Simulation summary

spinel ZnCr2Se4 / rVV10 / a-axis length: 10.661 Å; vs lab value: a = 10.443 Å (cubic)
LaCu2 (P6/mmm, No. 191) / r2SCAN+D4 / a-axis length: 4.287 Å / lattice constant c: 3.836 Å; vs lab value: a = 4.346, c = 3.807 Å (diffraction)
alpha-lithium iodate / r2SCANh / theoretical bandgap: 5.2 eV; vs lab value: band gap = 4.37 eV (298 K)
GdFe3(BO3)4 (R32) / revPBE / theoretical lowest direct bandgap: 1.12 eV
C15b ZrNi5 / vdW-DF2 / Zr spin moment: 0.01 μ_B / Ni spin moment: 0.24 μ_B
A15 trivanadium silicide (Pm-3n, No. 223) / BLYP / V spin moment: 0.00 μ_B
K2CuNbS4 (Fddd, No. 70) / vdW-DF2 / cell volume per atom: 28 Å³/atom; vs lab value: volume = 26.50 Å³/atom (diffraction)
h-holmium manganite / SCAN / polycrystalline shear modulus G: 80.2 GPa / isotropic modulus of elasticity E: 209 GPa / Poisson's ratio (polycrystalline average): 0.302 / C11: 241 GPa / C12: 121 GPa / C13: 135 GPa
MoBr3 (molybdenum tribromide) (Pmmn, No. 59) / B3LYP (remark: it relaxed far from the starting structure) / theoretical lowest direct bandgap: 3.25 eV
In2Te3 (indium(III) telluride) (Imm2, No. 44), on the r2SCAN+rVV10 structure / GLLB-SC / theoretical lowest direct bandgap: 0.85 eV; vs lab value: In2Te3 (F-43m): smallest direct gap = 1.14 eV (298 K)
bixbyite-type thulium(III) sulfide / r2SCAN0 (remark: 4f levels left out) / theoretical bandgap: 4.1 eV; vs lab value: Tm2S3 (cubic): band gap = 2.43 eV
LaRhO3 (Pnma) / LAK / cell volume per atom: 13 Å³/atom; vs lab value: volume = 12.43 Å³/atom (294 K, diffraction)
Ba4B11O20F (Cmc21, No. 36) / MS2 / a-axis length: 18.837 Å / unit cell dimension b: 10.724 Å / lattice constant c: 8.640 Å; vs lab value: a = 18.811, b = 10.715, c = 8.603 Å (296 K, diffraction, on the paper's own axes)
MnPSe3 (manganese phosphorus triselenide) (R-3, No. 148) / r2SCAN0 / cell volume per atom: 25 Å³/atom
zinc-blende AlAs (F-43m) / r2SCAN+D4 / highest zone-centre mode frequency (LO/TO splitting included): 403 cm⁻¹ / LO phonon frequency at Γ: 403 cm⁻¹; vs lab value: zone-centre LO phonon = 404.1 cm⁻¹ (Raman)
KFeO2 (Pbca) / HSEsol / formation energy from the elements: -1.8 eV atom⁻¹; vs lab value: formation enthalpy = -691 kJ/mol (298 K, thermochemical tables)
NaGe3P3 (Pmc21, No. 26) / B3LYP / theoretical lowest direct bandgap: 2.55 eV
olivine lithium manganese phosphate / PBEsol / a-axis length: 10.372 Å / unit cell dimension b: 6.063 Å / lattice constant c: 4.721 Å; vs lab value: a = 10.46, b = 6.1, c = 4.744 Å (diffraction, on the paper's own axes)
α-bismuth telluride / B3LYP (remark: it relaxed far from the starting structure) / theoretical bandgap: 1.7 eV; vs lab value: band gap = 0.13 eV (trigonal)
Tb4GaSbS9 (Aea2, No. 41) / optB86b-vdW / formation energy from the elements: -1.7 eV atom⁻¹
LaV2Al20 (Fd-3m) / HSE06 / total magnetic moment per atom: 0.0 μB/atom
Mg3Al2Si3O12 (Ia-3d, No. 230) / PBEsol (remark: the highest polar mode's) / TO(Γ) frequency: 951 cm⁻¹
Ca12Al14O33 (I-4), on the r2SCAN structure / HSE06 with spin-orbit coupling / theoretical lowest direct bandgap: 3.16 eV; vs lab value: Ca12Al14O33 (I-43d): band gap = 7.0 eV (stoichiometric insulating C12A7, approximate)
awaruite (FeNi3) / r2SCAN+rVV10 / polycrystalline shear modulus G: 109 GPa / isotropic modulus of elasticity E: 280 GPa / Poisson's ratio (polycrystalline average): 0.286 / C11: 306 GPa / C12: 174 GPa / C13: 174 GPa; vs lab value: C11 = 246 GPa (298 K), C12 = 148 GPa (298 K)
eta-TiNi3 (P63/mmc, No. 194) / r2SCAN+D3 / C33: 420 GPa / C44: 97.1 GPa / C66: 117 GPa
calciotantite (CaTa4O11) / revPBE+D3 (remark: of the electrons alone, at long wavelengths) / refr. index: 2.26 / birefringence magnitude: 0.0643
delta-cesium lead iodide / r2SCAN+rVV10 / formation energy from the elements: -1.2 eV atom⁻¹; vs lab value: formation enthalpy = -538.9 kJ/mol (solution calorimetry in DMSO)
InAlP2 (I-42d) / r2SCANh / formation energy from the elements: -0.6 eV atom⁻¹
GdPdBi (F-43m) / revPBE+D3 / formation energy from the elements: -0.9 eV atom⁻¹
YCu2 (Imma, No. 74) / B3LYP / a-axis length: 4.300 Å / unit cell dimension b: 7.142 Å / lattice constant c: 7.508 Å; vs lab value: a = 4.308, b = 6.891, c = 7.303 Å (diffraction, on the paper's own axes)
α-magnesium antimonide / MACE-MPA-0 (a learned potential that was trained on PBE), at its own relaxed structure and not DFT's / cell volume per atom: 27 Å³/atom; vs lab value: volume = 26.18 Å³/atom (diffraction)
AlB2-type chromium diboride (P6/mmm, No. 191) / r²SCAN / formation energy from the elements: -0.4 eV atom⁻¹; vs lab value: formation enthalpy = -130 kJ/mol (298 K)